DFT results

Compound; Symmetry; experimental value; Functional; Elastic Debye temperature [K]
MgTe2; Pnnm; -; PBEsol; 185.5
SrZrP2O8; No. 147; -; HISS+SOC; 476.0
Ga5AlPN5; No. 156; -; PBEsol; 558.0
intermetallic Sc2RuNi; No. 225; -; PBEsol; 400.8
MgGa2SnN4 (magnesium gallium tin nitride); No. 121; -; HSE12s; 572.2
MnInSn; Pmmm; -; PET-OMat-S (machine-learned potential); 219.8
NaAlSTe; No. 24; -; PET-OMAD-S (machine-learned potential); 219.7
intermetallic NbRuAl2; No. 123; -; PBEsol; 508.0
intermetallic Pt4AgTi5; No. 47; -; MACE-MPA-0 (machine-learned potential); 289.2
intermetallic Ta10VMo; No. 12; -; PBEsol; 261.4
YInS2 (yttrium indium sulfide); No. 166; -; r2SCAN; 274.7
BTaO4; No. 216; -; HSEsol; 410.1
VSnO4; I41md; -; MACE-MPA-0 (machine-learned potential); 582.2
Ta2VCN2; No. 40; -; PBEsol; 558.2
Lu2SbTe; P4/mmm; -; PBEsol; 228.0
B3AlAsSb3; P3m1; -; HSE06; 408.8
La3Se2SF3; No. 155; -; PBEsol; 325.4
Cu2ZnPbS2Se2; Fmm2; -; optB88-vdW; 210.5
Na8SeO3; No. 221; -; PBEsol; 368.1
Ba2ScZrO6 (barium scandium zirconium oxide); No. 225; -; PBEsol; 495.5
ordered Cd0.25Hg0.25Zn0.5Te; No. 82; -; PBEsol; 180.9
IrGe (iridium germanide); No. 194; IrGe (orthorhombic MnP-type, Pnma): Debye temperature = 158 K (ceramic, calorimetric, low-temperature specific heat fit below 6 K); PBEsol; 304.0
Na2MnGeS4; I-4; -; PET-OMat-S (machine-learned potential); 196.9
intermetallic YPdZn2Al; No. 44; -; HSE06; 254.4
Cu2CdSiSe2Te2; No. 42; -; LDA; 241.0
GaAlPN; No. 25; -; PET-MAD-S 1.6 (machine-learned potential); 571.8
KSc2FeO6 (potassium scandium iron oxide); No. 148; -; PBEsol; 539.2
RbPN2; No. 140; -; PBEsol; 235.8
intermetallic YCuZnAl; No. 160; -; PBEsol; 323.4
ordered Ga0.75In0.25As0.5Sb0.5; No. 25; -; LDA; 262.2
CdSbP; I212121; -; PBEsol; 217.5
Zr2TiNi; P4/mmm; -; r2SCAN; 325.0